Simulation summary

CuPt (P4/mmm); PET-OMat-S (machine-learned potential); ΔHf -0.13 eV per atom
MoSSe (P-6m2), +3% uniaxial strain along [11-20]; rev-vdW-DF2; volume per atom 19.4 Å³/atom
Cd4SeTe3 (Cm); PW91; electron effective mass m* 0.05 m_0
GeS2 (I-42d); HSE06@PBE; theoretical VBM–CBM gap 3.60 eV [measured: GeS2 (amorphous): optical gap = 3.07 eV]
CaF2-type CoSi2; AM05; lowest zone-center optical phonon frequency (negative if imaginary) 353.7 cm^-1
IrFeP (Amm2); TPSS; magnetic moment 0.69 Bohr magnetons per atom
Al2Cu (P-3m1), -2% biaxial strain in the (0001) plane; EAM (force field); volume per atom 13.4 Å³/atom [measured: unstrained Al2Cu (I4/mcm): volume = 14.96 Å³/atom (diffraction)]
Ta2HfMgO8 (C2); GGA-PBEsol (remark: doubtful: it includes the strain energy of another functional's geometry); ΔHf -3.12 eV per atom
MoVO5, 2D form, uniaxial strain εyy = +1%, y in-plane and ⊥ shortest lattice vector; HSE03 (remark: doubtful); highest spin magnetic moment among all atomic sites 0.644 Bohr magnetons
Zn2InGa3O8 (R-3m); MACE-MPA-0 (machine-learned potential); lowest zone-center optical phonon frequency (negative if imaginary) 98.59 cm^-1
NbZrO4 (P2_1); MACE-MPA-0 (machine-learned potential); K0 163 GPa
TiSi (Cmmm), biaxially strained by +3% in the (100) plane; GGA-PBEsol; cell parameter a 3.514 angstrom; b-axis lattice constant 4.232 angstrom; c lattice constant 3.904 angstrom; density 4.345 g cm⁻³; mean distance to the closest neighbouring atom 2.626 angstrom; minimum distance from Si to its nearest neighbors 2.626 angstrom [measured: unstrained TiSi (orthorhombic, Pnma): density = 4.24 g/cm³]